Ti6PdPt in Pm-3 | HSE06 hybrid DFT | density of states within about 0.4 eV of the Fermi energy: 0.846 states/eV per atom | Voigt–Reuss–Hill shear modulus: 50.66 GPa | E_VRH: 137.7 GPa | ΔE_mix vs. Pm-3n Ti3Pt and Pm-3n Ti3Pd: 1.954 meV/atom | Voigt-Reuss-Hill Poisson ratio ν_VRH: 0.359 | polycrystalline longitudinal elastic wave velocity vl: 5.464 km/s
Sr3VO4 in P2/c | PET-OMat-S (machine-learned potential) (remark: without LO-TO splitting) | highest Γ-point phonon frequency: 457 cm^-1
Sr2GaO4 in I4/mmm | SevenNet-0 (machine-learned potential) | lowest ω_opt(Γ) (< 0 if imaginary): 97.32 cm^-1
NiTa7 in P4/mmm, constrained to the TiTa7 lattice | GGA-PBEsol | density of states within about 0.2 eV of the Fermi energy: 0.748 states/eV per atom
NbO in P-6m2 | MS2 | formation energy from the elements: -1.61 eV atom⁻¹; vs experiment: NbO (Pm-3m): formation enthalpy = -405.8 kJ/mol, or -2.103 eV/atom (298 K)
ZB InP, +1.6% [110] uniaxial strain | GFN1-xTB (tight binding) | V/N: 26.8 A^3/atom; vs experiment: unstrained InP (F-43m): volume = 25.03 Å³/atom (diffraction)
half-Heusler LiAlSn | r2SCAN meta-GGA | electron effective mass m*: 0.28 m₀
wurtzite BAs, pressurized to 4 GPa | HSE06 hybrid DFT | calculated lowest direct band-gap energy E_dir: 3.164 eV; vs experiment: BAs (zinc blende, F-43m) at ambient pressure: smallest direct gap = 4.12 eV (300 K, spectroscopic ellipsometry)
Ga2NAs in P3m1, (0001)-plane biaxial strain: +1% | HSE06 hybrid DFT | density of states within about 0.2 eV of the Fermi energy: 0.091 states/eV per atom | strain energy: 2.134 meV/atom | ⟨σ∥⟩ (tension positive): 2.033 GPa
Zr3TiN in Pm-3m | GGA-PBEsol | formation energy from the elements: -0.78 eV atom⁻¹
LaIrP in I41md | DFT-LDA | calculated band gap: 0.00 eV; vs experiment: band gap = 0 eV (a metal, no gap)
NbAl in Pnma | rSCAN (remark: doubtful: it includes the strain energy of another functional's geometry) | formation energy from the elements: -0.31 eV atom⁻¹